First-principles data

Formula & Symmetry & System & measured & Theory & Remark & Result \\
\hline
AcDySi(101) & No. 62 & - & - & r²SCAN & - & workfunction 2.58 eV \\
ZrNF & Pmmn & - & - & r²SCAN & - & ρ_calc 5.28 g/cm³; decomposition energy (negative if stable) 88 meV per atom; cohesive energy of the solid 6.52 eV per atom \\
PtMgSi(201) & No. 62 & - & - & r²SCAN & perhaps lowered by a distortion & surface energy 1.19 J/m² \\
Mg4TeS3 & No. 187 & - & - & r²SCAN+rVV10 & - & volume per atom 19.6 Å3/atom \\
TiBa3O5 & No. 186 & metal: Li, role: anode & - & r²SCAN & - & V_avg (vs. Li, lower cutoff 0.05 V) 0.13 V; gravimetric Li capacity (0.05 V lower cut-off) 463 mAh/g; volumetric change when discharged against lithium to a 0.05 V cut-off 83 % \\
Tl3AsS4 & No. 160 & - & Tl3AsS4 (Pnma): volume 27.39 Å³/atom (diffraction) & r²SCAN & - & volume per atom 27.2 Å3/atom \\
SrNiGa2 & Cmcm & - & - & r²SCAN & - & magnetization M 0.00 μ_B/atom \\
sodium sulphite (Na2SO3) & No. 147 & - & formation enthalpy -1123 kJ/mol (298.15 K) & r²SCAN & - & ΔHf -1.81 eV per atom \\